{"compound": "Ca2Rh3AgO8", "space_group": "R3m", "system": "neutral O vacancy defect (Vac_O) (next to 1 Ca, 3 O and 3 Rh), supercell of 56 atoms", "method": "HSE12s", "calculated widest gap near the Fermi level [eV]": 1.640}
{"compound": "Cu2HgSiS4", "space_group": "Pmn21", "system": "Mn-for-Hg substitution (Mn_Hg), 1-in-4 replacement", "method": "r2SCAN+rVV10", "net spin moment of the cell [μB]": 5, "largest spin moment on one atom [μB]": 4.325}
{"compound": "MnCrAl2B2", "space_group": "C2/m", "method": "PET-OMat-S (machine-learned potential)", "highest zone-centre vibration of the computed cell [cm⁻¹]": 922.3, "energy of mixing from MnAlB and CrAlB in the Cmmm structure [meV/atom]": -6.376}
{"compound": "(110) Zr2Al3 surface", "space_group": "P4/m", "system": "film 14.0 angstroms in thickness", "method": "r2SCAN+D3(BJ)", "work function [eV]": 3.59}
{"compound": "(111) Rb2MnI6 surface", "space_group": "Fm-3m", "system": "film 6.4 angstroms in thickness", "method": "HISS", "electron affinity [eV]": 5.84}
{"compound": "Mg3YLu3Co2", "space_group": "Pm", "method": "AM05", "density of states within about 0.4 eV of the Fermi level [states/eV per atom]": 0.881}
{"compound": "delafossite ScAgO2", "space_group": "R-3m", "system": "S-for-O substitution (S_O), 1-in-26 replacement", "observed": "undoped ScAgO2 (R-3m): optical gap 3.8 eV (powder, diffuse reflectance)", "method": "HSEsol", "calculated widest gap near the Fermi level [eV]": 3.534, "calculated gap between filled and empty levels [eV]": 3.534}
{"compound": "Li2InGaSe4", "space_group": "I-4", "system": "neutral Ga on the Li site (Ga_Li) (site 1 of 2), 40-atom cell, chemical potentials of the pure elements", "method": "WC", "remark": "doubtful: it includes the strain energy of another functional's geometry", "formation energy [eV]": 2.85}
{"compound": "(001) AgAl surface", "space_group": "Fd-3m", "system": "film 10.0 angstroms in thickness", "method": "LDA", "calculated band gap [eV]": 0.00}
{"compound": "SrAu2ZnSn", "space_group": "I-4m2", "system": "Cu-for-Zn substitution (Cu_Zn), 1-in-5 replacement", "method": "HSE06", "density of states within about 0.4 eV of the Fermi level [states/eV per atom]": 0.379}
{"compound": "HfNbSn2S8", "space_group": "P3m1", "system": "Br-for-S substitution (Br_S) (site 7 of 8), 1-in-24 replacement", "method": "r2SCAN+D3(BJ)", "remark": "doubtful: the cells may differ in a second way, such as a distortion that only some of them made, so their differences needn't come from the stated change", "density of states within about 0.4 eV of the Fermi level [states/eV per atom]": 0.289}
{"compound": "NaLiY2F8", "space_group": "Cmcm", "system": "neutral F vacancy defect (Vac_F) (next to 1 Li, 1 Na and 2 Y), supercell of 24 atoms", "method": "PBEsol", "net spin moment of the cell [μB]": 1, "largest spin moment on one atom [μB]": 0.080}